Q: What does r²SCAN+D3(BJ) give for RbInC2O6 [R-3]?
A: The volume is 14 Å³/atom.

Q: What does PBEsol give for anti-Ruddlesden-Popper Sr₄Sb₂O?
A: The volume is 30 Å³/atom.

Task: estimate the PET-MAD-S 1.6 (machine-learned potential) result for TiNbN2 [Pmm2].
Answer: volume 10 Å³/atom

Task: estimate the rMS-RPBEl result for ScNbCo₄ [No. 216].
Answer: volume 13 Å³/atom

Q: What does LDA give for InGa₅Se₆ [No. 8]?
A: The volume is 24 Å³/atom.

Task: estimate the rev-vdW-DF2 result for Ru₄CuPtAl₆ [No. 12].
Answer: volume 14 Å³/atom

Q: What does PET-OMat-S+D3(BJ) (machine-learned potential) give for Sr2BiInS5 [Cmc21]?
A: The volume is 25 Å³/atom.

Task: estimate the optPBE-vdW result for V₅Si [No. 65].
Answer: volume 13 Å³/atom

Q: What does r²SCAN+rVV10 give for Hf₂TiV₆Mn₃ [No. 71]?
A: The volume is 14 Å³/atom.

Task: estimate the r²SCAN result for ordered GeS₀.₄Se₀.₆ [No. 139].
Answer: volume 21 Å³/atom

Task: estimate the PET-OMat-S (machine-learned potential) result for ordered Sn₀.₂₅Si₀.₂₅Ge₀.₅ [No. 31].
Answer: volume 26 Å³/atom

Experiment gives C6H4ClNO2 (P1) at ambient pressure a volume of 11.08 Å³/atom (90 K, diffraction).
Task: estimate the HSE06+D3(BJ) result for C₆H₄ClNO₂ [No. 1] (external pressure of 1 GPa).
Answer: volume 10 Å³/atom

Task: estimate the r²SCAN+SOC result for K₂BaSnI₆ [No. 146].
Answer: volume 49 Å³/atom

Q: What does PET-OMAD-S (machine-learned potential) give for AgTlS [No. 62]?
A: The volume is 23 Å³/atom.

Experimentally, PbSe (Fm-3m) at ambient pressure has a volume of 28.71 Å³/atom (diffraction).
Q: What does HSE06 give for rock-salt PbSe [Fm-3m] (at 6 GPa)?
A: The volume is 27 Å³/atom.

Task: estimate the PBEsol result for ordered Sc₀.₅In₀.₅N [No. 166].
Answer: volume 12 Å³/atom